formula, symmetry, method, volume per atom [Å³/atom], observed
CrMnO3, #2, r2SCAN+U, 10, -
Cl3F2Sb, #194, r2SCAN+D4, 26, Cl3F2Sb (I-4): volume 25.94 Å³/atom (diffraction)
B2CdNi2, #65, DFT (r2SCAN), 10, -
Cl9Cu2Mo2Na, #174, DFT (r2SCAN), 24, -
Br6LaRb3, #167, DFT (r2SCAN), 42, -
YAgSn, P-62m, DFT (PBE), 24, -
Mn4Rh3Te4, #38, r2SCAN+rVV10, 20, -
Ga2Mn5NiO12, #2, DFT (r2SCAN), 10, -
MoO3Sc, #161, r2SCAN+U, 12, -
KCuTiSe3, Cmcm, DFT (r2SCAN), 23, -
BeSe4Zn3, #215, hybrid DFT (HSE06), 22, -
BiHf2NbO8, #1, DFT (r2SCAN), 13, -